Simulation summary

formula  space group  system  measured  theory  remark  result
Cu2SiS2Se  Imm2  -  -  DFT-HSE06  -  cell parameter a 3.744 Å; b 11.13 Å; cell parameter along the c axis 5.452 Å; density 4.362 g/cc; average nearest-neighbor distance 2.209 Å; average nearest-neighbor distance around Se (CN = 4) 2.440 Å
BaTiN2  I-42d  -  -  DFT-r2SCAN  -  cell parameter a 5.788 Å; cell parameter along the c axis 8.151 Å; density 5.186 g/cc; average nearest-neighbor distance 2.137 Å
B2 MgAg  -  -  a = 3.31 Å (CsCl type, 298 K), density 6.07 g/cm³ (beta', single crystal, 200 K)  DFT-r2SCAN  -  cell parameter a 3.299 Å; density 6.112 g/cc; average nearest-neighbor distance 2.857 Å; average nearest-neighbor distance around Ag (CN = 8) 2.857 Å
CoPt3O6  Cmmm  P = 4 GPa  -  DFT-HSE06  not the ground state  cell parameter a 7.017 Å; b 9.849 Å; cell parameter along the c axis 3.138 Å; density 11.33 g/cc; average nearest-neighbor distance 1.994 Å; shortest O–neighbor distance in the first coordination shell 1.956 Å
CsNaHgS2  I-4m2  -  -  DFT-r2SCAN  -  cell parameter a 4.430 Å; cell parameter along the c axis 14.31 Å; density 4.973 g/cc; average nearest-neighbor distance 2.889 Å
CaPbF6  R-3  -  -  DFT-r2SCAN  doubtful: two programs disagree under PBEsol  cell parameter a 5.521 Å; cell parameter along the c axis 15.37 Å
LaMnGe  P4/nmm  -  a = 4.254 Å  DFT-PBEsol  -  cell parameter a 4.057 Å; cell parameter along the c axis 7.448 Å; density 7.219 g/cc; average nearest-neighbor distance 2.658 Å
NbAgCo3Ni  R3m  biaxially strained by +0.75% in the (0001) plane  -  DFT-r2SCAN  -  cell parameter a 4.736 Å; cell parameter along the c axis 11.93 Å; density 9.377 g/cc; average nearest-neighbor distance 2.497 Å; shortest Ni–neighbor distance in the first coordination shell 2.405 Å; distance from nickel to the furthest atom in its first coordination sphere 2.422 Å
orthorhombic Bi2SiO5  Cmc21  biaxially strained by -0.5% in the (100) plane  Bi2SiO5 (Cmc21): a = 15.19, c = 5.314 Å (on the paper's own axes)  DFT-r2SCAN  -  cell parameter a 15.29 Å; b 5.462 Å; cell parameter along the c axis 5.314 Å; density 7.874 g/cc; average nearest-neighbor distance 1.893 Å; shortest Si–neighbor distance in the first coordination shell 1.609 Å
MgAg2GeO4  I-4  -  -  DFT-r2SCAN  -  cell parameter a 5.055 Å; cell parameter along the c axis 8.597 Å; density 5.695 g/cc; average nearest-neighbor distance 1.937 Å
Ca2PdZn2  C2/m  -  -  DFT-PBEsol  -  cell parameter a 6.800 Å; b 9.212 Å; cell parameter along the c axis 4.586 Å; density 4.967 g/cc; average nearest-neighbor distance 2.749 Å; average nearest-neighbor distance around Ca (CN = 15) 3.338 Å
La3O4Br  P4/mmm  -  -  DFT-r2SCAN  -  cell parameter a 4.106 Å; cell parameter along the c axis 9.527 Å; density 5.795 g/cc; average nearest-neighbor distance 2.498 Å